Calculated properties

At the PBEsol level, Ca3Y3Sn2 (Pmmm) shows a mass per unit volume of 4.565 g/cm^3, an average nearest-neighbor distance of 3.378 angstrom, a lattice parameter a of 4.735 angstrom, a lattice parameter b of 4.819 angstrom, a lattice parameter c of 9.953 angstrom and an avg. NN distance at the Y site (12 neighbors) of 3.418 angstrom.

According to PBEsol, SnO2 (I4/m) has a mass per unit volume of 6.074 g/cm^3, an average nearest-neighbor distance of 1.980 angstrom, a lattice parameter a of 9.132 angstrom, a lattice parameter c of 3.952 angstrom and an avg. NN distance at the Sn site (4 neighbors) of 2.022 angstrom. In the lab, SnO2 (tetragonal, hexagonal or orthorhombic) shows a density of 6.95 g/cm³.

According to PBE, KLaSn2O6 (I-42m) has a mass per unit volume of 6.181 g/cm^3, an average nearest-neighbor distance of 2.193 angstrom, a lattice parameter a of 5.730 angstrom, a lattice parameter c of 8.368 angstrom and an avg. NN distance at the K site (8 neighbors) of 2.809 angstrom.

At the PBEsol level, OsSi (Pm-3m) shows a mass per unit volume of 14.29 g/cm^3, an average nearest-neighbor distance of 2.545 angstrom, a lattice parameter a of 2.938 angstrom and a smallest separation between any osmium atom and another atom of 2.545 angstrom. In experiments on OsSi (Pm-3m), the density is 13.98 g/cm³ (CsCl type) and a = 2.963 Å (CsCl type).

According to PBE, FeNi2TeO6 (R3) has a mass per unit volume of 6.047 g/cm^3, an average nearest-neighbor distance of 2.011 angstrom, a lattice parameter a of 5.162 angstrom, a lattice parameter c of 14.16 angstrom and an avg. NN distance at the Fe site (6 neighbors) of 2.090 angstrom.

At the PBEsol level, lutetium monoselenide (LuSe) (P63/mmc) shows a mass per unit volume of 9.717 g/cm^3, an average nearest-neighbor distance of 2.805 angstrom, a lattice parameter a of 3.741 angstrom, a lattice parameter c of 7.162 angstrom and a smallest separation between any lutetium atom and another atom of 2.805 angstrom.

At the PBEsol level, CdMg3Se4 (Amm2) shows a mass per unit volume of 3.730 g/cm^3, an average nearest-neighbor distance of 2.567 angstrom, a lattice parameter a of 4.293 angstrom, a lattice parameter b of 10.15 angstrom, a lattice parameter c of 10.24 angstrom and an avg. NN distance at the Se site (4 neighbors) of 2.590 angstrom.

At the PBE level, Hg3ZnS2Se2 (I4/mmm) shows a mass per unit volume of 8.345 g/cm^3, an average nearest-neighbor distance of 2.671 angstrom, a lattice parameter a of 5.587 angstrom, a lattice parameter c of 11.34 angstrom and an avg. NN distance at the Hg site (6 neighbors) of 2.862 angstrom.

At the rev-vdW-DF2 level, SnZr2Te6 (P-3m1) shows a mass per unit volume of 6.392 g/cm^3, an average nearest-neighbor distance of 2.927 angstrom, a lattice parameter a of 4.003 angstrom, a lattice parameter c of 19.97 angstrom and an avg. NN distance at the Zr site (6 neighbors) of 2.916 angstrom.

At the PBE level, Pt3Zn3AlIn (Amm2) shows a mass per unit volume of 12.12 g/cm^3, an average nearest-neighbor distance of 2.615 angstrom, a lattice parameter a of 4.143 angstrom, a lattice parameter b of 7.365 angstrom, a lattice parameter c of 8.289 angstrom and an avg. NN distance at the In site (10 neighbors) of 2.827 angstrom.

At the PBEsol level, AuNiSe2 (Amm2) shows a mass per unit volume of 8.301 g/cm^3, an average nearest-neighbor distance of 2.387 angstrom, a lattice parameter a of 17.12 angstrom, a lattice parameter b of 3.909 angstrom, a lattice parameter c of 7.420 angstrom and an avg. NN distance at the Ni site (5 neighbors) of 2.446 angstrom.

At the PBE level, FeSb (P63/mmc) (spins alternating (10-10) planes) shows a mass per unit volume of 8.350 g/cm^3 and an average nearest-neighbor distance of 2.582 angstrom. As measured, FeSb (hexagonal, P63/mmc) has a density of 8.05 g/cm³ (X-ray diffraction).

At the LDA level, yttrium tantalate (YTaO4) (P2/c) shows a mass per unit volume of 7.865 g/cm^3, an average nearest-neighbor distance of 1.962 angstrom, a lattice parameter a of 5.062 angstrom, a lattice parameter b of 5.350 angstrom, a lattice parameter c of 5.240 angstrom and a ∠(a, c) of the conventional cell of 96.59 degrees. Experiment gives it a = 5.295, b = 5.46, c = 5.108 Å (M' monoclinic, 300 K, P2/a setting, powder XRD, on the paper's own axes). Experiment gives YTaO4 (M' monoclinic, P2/c) a density of 7.55 g/cm³ (lightly doped phosphor).

According to rev-vdW-DF2, V4SSeTe6 (P3m1) has a mass per unit volume of 6.351 g/cm^3, an average nearest-neighbor distance of 2.611 angstrom, a lattice parameter a of 3.493 angstrom, a lattice parameter c of 26.73 angstrom and an avg. NN distance at the V site (6 neighbors) of 2.636 angstrom.

According to PBEsol, ZrTaN2 (P4/mmm) has a mass per unit volume of 11.24 g/cm^3, an average nearest-neighbor distance of 2.229 angstrom, a lattice parameter a of 3.153 angstrom, a lattice parameter c of 4.463 angstrom and an avg. NN distance at the Ta site (6 neighbors) of 2.230 angstrom.

According to PBE, LiAgMn2O4 (P2/m) (ferromagnetic (001) planes stacked antiferromagnetically) has a mass per unit volume of 5.413 g/cm^3 and an average nearest-neighbor distance of 1.999 angstrom.

According to PBE+D3(BJ), Sn2Se3Te (P3m1) has a mass per unit volume of 6.287 g/cm^3, an average nearest-neighbor distance of 2.831 angstrom, a lattice parameter a of 3.876 angstrom, a lattice parameter c of 12.22 angstrom and an avg. NN distance at the Sn site (6 neighbors) of 2.933 angstrom.

At the PBEsol level, CsRbCl2 (P-3m1) shows a mass per unit volume of 3.172 g/cm^3, an average nearest-neighbor distance of 3.331 angstrom, a lattice parameter a of 4.624 angstrom, a lattice parameter c of 8.180 angstrom and an avg. NN distance at the Cl site (6 neighbors) of 3.364 angstrom.

According to PBEsol, In2GaSbAs2 (Imm2) has a mass per unit volume of 5.589 g/cm^3, an average nearest-neighbor distance of 2.550 angstrom, a lattice parameter a of 4.312 angstrom, a lattice parameter b of 12.87 angstrom, a lattice parameter c of 6.114 angstrom and an avg. NN distance at the Sb site (4 neighbors) of 2.728 angstrom.

According to r2SCAN+rVV10, ScBN2 (P-3m1) has a mass per unit volume of 3.516 g/cm^3, an average nearest-neighbor distance of 1.836 angstrom, a lattice parameter a of 2.931 angstrom, a lattice parameter c of 10.63 angstrom and an avg. NN distance at the Sc site (3 neighbors) of 1.916 angstrom.

At the PBEsol level, Ge2CO6 (C222) shows a mass per unit volume of 3.571 g/cm^3, an average nearest-neighbor distance of 1.541 angstrom, a lattice parameter a of 5.036 angstrom, a lattice parameter b of 8.510 angstrom, a lattice parameter c of 5.497 angstrom and an avg. NN distance at the Ge site (4 neighbors) of 1.736 angstrom.

According to PBE+D3(BJ), copper indium telluride (CuInTe2) (P-4m2) has a mass per unit volume of 6.670 g/cm^3, an average nearest-neighbor distance of 2.802 angstrom, a lattice parameter a of 4.282 angstrom, a lattice parameter c of 5.887 angstrom and an avg. NN distance at the In site (4 neighbors) of 2.802 angstrom. Measurements on CuInTe2 (chalcopyrite, I-42d) find a density of 6.1 g/cm³.

According to PBEsol, PtCo2Si3 (P4/mmm) has a mass per unit volume of 9.439 g/cm^3, an average nearest-neighbor distance of 2.438 angstrom, a lattice parameter a of 2.752 angstrom, a lattice parameter c of 9.229 angstrom and an avg. NN distance at the Pt site (14 neighbors) of 2.773 angstrom.

According to PBE, Cs2CuAlI6 (Fm-3m) has a mass per unit volume of 4.856 g/cm^3, an average nearest-neighbor distance of 3.096 angstrom, a lattice parameter a of 11.52 angstrom and an avg. NN distance at the I site (2 neighbors) of 2.880 angstrom.

According to PBEsol, NbRu2Co (P4/mmm) has a mass per unit volume of 10.97 g/cm^3, an average nearest-neighbor distance of 2.666 angstrom, a lattice parameter a of 3.770 angstrom, a lattice parameter c of 3.770 angstrom and an avg. NN distance at the Nb site (12 neighbors) of 2.666 angstrom.

According to r2SCAN, Ga4NPAs2 (I-4) has a mass per unit volume of 5.256 g/cm^3, an average nearest-neighbor distance of 2.160 angstrom, a lattice parameter a of 5.338 angstrom, a lattice parameter c of 10.50 angstrom and a mean first-shell distance ⟨R⟩ for the Ga site of 2.008 angstrom.

According to PBEsol, Cu2Zn3O5 (R3m) has a mass per unit volume of 5.806 g/cm^3, an average nearest-neighbor distance of 1.951 angstrom, a lattice parameter a of 3.202 angstrom, a lattice parameter c of 38.97 angstrom and an avg. NN distance at the Cu site (4 neighbors) of 1.944 angstrom.

At the PBEsol level, CoRu3Ni2Si3 (I-4m2) shows a mass per unit volume of 7.716 g/cm^3, an average nearest-neighbor distance of 2.343 angstrom, a lattice parameter a of 3.853 angstrom, a lattice parameter c of 16.35 angstrom and an avg. NN distance at the Ru site (4 neighbors) of 2.360 angstrom.

At the PBEsol level, W2ZrN3 (Immm) shows a mass per unit volume of 13.16 g/cm^3, an average nearest-neighbor distance of 2.155 angstrom, a lattice parameter a of 3.096 angstrom, a lattice parameter b of 4.404 angstrom, a lattice parameter c of 9.272 angstrom and an avg. NN distance at the Zr site (6 neighbors) of 2.247 angstrom.

At the PBEsol level, YScAl2N4 (C2) shows a mass per unit volume of 4.725 g/cm^3, an average nearest-neighbor distance of 2.088 angstrom, a lattice parameter a of 6.267 angstrom, a lattice parameter b of 12.61 angstrom, a lattice parameter c of 5.348 angstrom and a ∠(a, c) of the conventional cell of 125.8 degrees.

At the PBEsol level, TaSbS5 (I4mm) shows a mass per unit volume of 3.332 g/cm^3, an average nearest-neighbor distance of 2.352 angstrom, a lattice parameter a of 6.060 angstrom, a lattice parameter c of 12.57 angstrom and an avg. NN distance at the S site (2 neighbors) of 2.571 angstrom.

According to PBEsol, L12-ordered Fe3Pd has a mass per unit volume of 9.207 g/cm^3, an average nearest-neighbor distance of 2.595 angstrom, a lattice parameter a of 3.669 angstrom and an avg. NN distance at the Pd site (12 neighbors) of 2.595 angstrom. As measured, it has a = 3.818 Å (diffraction).